marcasite-type NiSe2 (space group Pnnm) by LDA -> energy of formation -0.26 eV per atom [expt.: NiSe2 (Pa-3): formation enthalpy = -108.9 kJ/mol (298 K, quoted from Gmelin's Handbook of Inorganic Chemistry)]
ZrCaF6 (space group R-3), constrained to the CaTiF6 lattice by r²SCAN -> mean distance to the nearest neighbour 2.040 Å, mean distance from the Zr site to its 6 nearest neighbours 2.012 Å
WSTe (space group R3m), (0001) biaxial strain, ε_∥ = -1.5%, ε_⊥ = 0 by DD-RSH-CAM -> computed smallest direct gap 1.909 eV
Cu2BaO3 (space group Cmmm) by MACE-MPA-0 (machine-learned potential) (remark: without LO-TO splitting) -> top optical phonon 541 cm⁻¹
IrPd3 (space group I4/mmm) by PBEsol -> resistivity at 300 K 13.6 μΩ cm
CdSr2O3 (space group I4/mmm), 4 GPa by r²SCAN -> volume 15.2 Å³ per atom
ordered Hf0.5Ti0.5O2 (space group Pmn21) by PBEsol -> bulk modulus 218 GPa [expt.: Hf0.5Ti0.5O2 (columbite-type (alpha-PbO2), disordered cations, Pbcn): bulk modulus = 147 GPa (ceramic, 300 K, high-pressure x-ray diffraction)]
ordered CsIn0.5Ga0.5Se2 (space group C2) by PET-MAD-S 1.6 (machine-learned potential) -> energy of formation -1.14 eV per atom